Within r²SCAN, W2N (space group P-31m) is found to have an elastic stiffness constant C33 of 450.3 GPa, an elastic stiffness constant C44 of 190.4 GPa, a Poisson's ratio (Voigt–Reuss–Hill average) of 0.335, a vL (polycrystal) of 5.522 km/s, a S-wave velocity of the polycrystalline material of 2.749 km/s and a θD from the mean sound velocity of 398.3 K.

Within r²SCAN, Nb2Rh2GaBi (space group I-42d) is found to have an elastic stiffness constant C13 of 123.9 GPa, an elastic stiffness constant C33 of 233.9 GPa, an elastic stiffness constant C44 of 68.63 GPa, a Poisson's ratio (Voigt–Reuss–Hill average) of 0.327, a vL (polycrystal) of 5.043 km/s and a S-wave velocity of the polycrystalline material of 2.558 km/s.

Within DFT-LDA, HfVSi (space group P4/nmm) is found to have a mean density of states in a window of roughly ±0.2 eV centred on EF of 0.457 states/eV per atom.

HfCoPdIn (space group P42/mmc) was studied in MACE-MPA-0 (machine-learned potential), where its configurational energy (F-43m ordering taken as zero) equals -4.580 meV/atom.

Ta2SnO6 (space group C2/m) was studied in r2SCAN+rVV10 (remark: doubtful: it includes the strain energy of another functional's geometry), where its E_form equals -2.69 eV atom⁻¹.

EuZn (space group Pnma) was studied in r²SCAN (remark: doubtful: it relaxed to a cell whose proportions differ from the given one's by over 8%), where its B0 equals 32 GPa.

Zr3Mn2Pd (space group P4/mmm) was studied in r²SCAN (remark: doubtful: the average over energy may be far from the value at the Fermi level itself, and can even change the other way), where its mean density of states in a window of roughly ±0.2 eV centred on EF equals 0.356 states/eV per atom.

K7NaO4 (space group Imm2) was studied in r²SCAN (remark: doubtful), where its hole conductivity effective mass (directional harmonic mean) equals 4.817 m0.

ScHfPb (space group P4/nmm) was studied in WC, where its mean density of states in a window of roughly ±0.2 eV centred on EF equals 0.647 states/eV per atom.

WAs2 (space group I4/mcm) was studied in SevenNet-l3i5 (machine-learned potential), where its elastic stiffness constant C44 equals 47.27 GPa, its Poisson's ratio (Voigt–Reuss–Hill average) equals 0.351, its vL (polycrystal) equals 4.590 km/s, its S-wave velocity of the polycrystalline material equals 2.201 km/s and its θD from the mean sound velocity equals 286.8 K.

Within rVV10, TaPtSe2Te2 (space group P-3m1) is found to have a mean density of states in a window of roughly ±0.2 eV centred on EF of 0.463 states/eV per atom, a Voigt–Reuss–Hill shear modulus of 23.57 GPa, a Hill Young's modulus EH of 59.45 GPa, an elastic stiffness constant C11 of 116.8 GPa, an elastic stiffness constant C12 of 35.00 GPa and an elastic stiffness constant C13 of 23.62 GPa.

GdScGa (space group I4/mmm) was studied in PET-OMat-S (machine-learned potential), where its lowest zone-center optical phonon frequency (negative if imaginary) equals 70.89 cm^-1.

Ru2Co3Pd2 (space group C2/m) was studied in GGA-PBEsol, where its atomic volume equals 12.5 Å³/atom.

Within r²SCAN, Y2CoWO6 (space group R-3) (no spin) is found to have a mean density of states in a window of roughly ±0.2 eV centred on EF of 0.528 states/eV per atom and a total energy with respect to the ferromagnetically initialised solution of 1343 meV per Co atom.

Sc3As2S (space group P-3m1) was studied in PET-MAD-S 1.6 (machine-learned potential), where its lowest zone-center optical phonon frequency (negative if imaginary) equals 113.7 cm^-1.

LaSc6AlN8 (space group C2/m) was studied in PET-OMAD-S (machine-learned potential), where its lowest zone-center optical phonon frequency (negative if imaginary) equals -240.2 cm^-1.

Within WC, BN (space group F-43m) is found to have a hole conductivity effective mass (directional harmonic mean) of 0.518 m0.

brookite (TiO2) was studied in GFN1-xTB (tight binding), where its computed lowest direct bandgap equals 2.121 eV. In the lab, it shows a band gap of 3.0 eV (brookite).

Cd2Zn2SSe3 (space group P3m1) was studied in PET-OMAD-S (machine-learned potential), where its B0 equals 58 GPa.

Within HSE, V2InO6 (space group C2/m) (+2.25% biaxial strain in the (001) plane) is found to have a computed energy gap of 0.00 eV.

Within AM05, Na2AlH5 (space group P4/mmm) is found to have an E_form of -0.09 eV atom⁻¹.

HfZr4Zn5 (space group P4/mmm) (-0.8% uniaxial strain along [100]) was studied in HSE, where its atomic volume equals 18.4 Å³/atom.

Within GGA-PBEsol, Cu2InO4 (space group I41/a) is found to have a net spin moment of 0.04 μB per atom.

Within PET-OMat-S+D3(BJ) (machine-learned potential), HgCl2 (space group Pnma) (+1.5% biaxial strain in the (100) plane) is found to have an atomic volume of 28.3 Å³/atom. As measured, unstrained HgCl2 (Pnma) has a volume of 27.37 Å³/atom (diffraction).